r2SCAN+SOC run on ordered In0.6Al0.4P0.4Sb0.6 in R3m, #160 (remark: doubtful: the gap is so narrow that the bands may be crossed or inverted) finished: computed band gap = 0.02 eV
r2SCAN0 run on ordered Mg0.2Cd0.8Se0.2Te0.8 in Imm2, #44 finished: computed band gap = 2.57 eV
HSE06 run on Cs2TeCl4I2 in I4/mmm, #139, under 4.5 GPa finished: computed band gap = 1.85 eV
HSE06 run on orthorhombic WP2, -2% (001) biaxial strain finished: computed band gap = 0.00 eV; vs observed: unstrained WP2 (Cmc21): band gap = 0 eV (a metal, no gap)
PBEsol+DMFT run on HfNbInAl in P4mm finished: computed band gap = 0.00 eV
M05 run on B2CTe in I-42d finished: computed band gap = 1.38 eV
PBE0 run on VSnO4 in Cmmm, #65 finished: computed band gap = 3.53 eV
HSE06 run on Zn4Hg2Se4TeS in Cm, #8 finished: computed band gap = 0.70 eV
r2SCANh run on vacancy-ordered double perovskite Cs2ZrBr6 finished: computed band gap = 3.87 eV; vs observed: Cs2ZrBr6 (Fm-3m): optical gap = 3.76 eV (nanostructure, UV-visible absorption onset)
HSE06 run on ordered InP0.25As0.5Sb0.25 in I-4, #82 finished: computed band gap = 0.45 eV
evGW0@r2SCAN run on ordered GeS0.75Te0.25 in C2/m, #12 (remark: doubtful: the gap is so narrow that the bands may be crossed or inverted) finished: computed band gap = 0.12 eV
HSE06 run on CdPb3SeTe3 in R3m, #160 finished: computed band gap = 0.88 eV